Computed values

According to rev-vdW-DF2, cubic ZrN has a volume of 12.1 Å³ per atom. Measurements on ZrN (Fm-3m) find a volume of 11.99 Å³/atom (diffraction).

At the MACE-MPA-0 (machine-learned potential) level, CaRu2TiO6 in R32, rhombohedral shows a volume of 11.1 Å³ per atom.

According to PBE+D3(BJ), Bi2STe2 in R3m, rhombohedral (under an applied pressure of 1.5 GPa) has a volume of 29.4 Å³ per atom. When Bi2STe2 (R-3m) at ambient pressure is measured, the volume is 32.29 Å³/atom (diffraction).

At the MACE-MPA-0+D3(BJ) (machine-learned potential) level, α-quartz GeO2 shows a volume of 13.8 Å³ per atom. When it is measured, the volume is 13.54 Å³/atom (298 K, diffraction).

According to SevenNet-l3i5 (machine-learned potential), GaAs in P63/mmc has a volume of 19.9 Å³ per atom. Measurements on GaAs (F-43m) find a volume of 22.59 Å³/atom (diffraction).

According to DFT-PBE, Y4PO4Cl in C2/m, monoclinic has a volume of 18.1 Å³ per atom.

At the MACE-MPA-0 (machine-learned potential) level, SrIn2As2 in P63/mmc shows a volume of 29.4 Å³ per atom.

At the CHGNet 0.3.0+D3(BJ) (machine-learned potential) level, In3GaP4 in R3m shows a volume of 23.6 Å³ per atom.

According to DFT-PBEsol, willemite-II Si3N4 ((001) in-plane biaxial strain of +2%) has a volume of 9.8 Å³ per atom. Experiment gives unstrained Si3N4 (P63/m) a volume of 10.39 Å³/atom (200 K, diffraction).

According to DFT-PBE, TlInAsBr in Fmmm, orthorhombic has a volume of 31.5 Å³ per atom.

At the DFT-PBE level, InAlPAs in Pmm2, orthorhombic shows a volume of 24.9 Å³ per atom.

According to DFT-PBE, HfZr2In in Fm-3m has a volume of 22.2 Å³ per atom.

According to DFT-PBE, GaIn5N6 in P3m1, trigonal ((11-20) in-plane biaxial strain of +1.5%) has a volume of 15.7 Å³ per atom.

At the LAK level, rock-salt InN in Fm-3m, cubic shows a volume of 13.0 Å³ per atom. In the lab, InN (P63mc) shows a volume of 15.39 Å³/atom (diffraction).

According to DFT-PBEsol, β-Co (in the ferromagnetic phase) has a volume of 10.4 Å³ per atom. As measured, Co (Fm-3m) has a volume of 11.13 Å³/atom (291 K, diffraction).

According to PET-MAD-S 1.6 (machine-learned potential), gamma-P3N5 has a volume of 9.4 Å³ per atom. Experimentally, it has a volume of 9.25 Å³/atom (diffraction).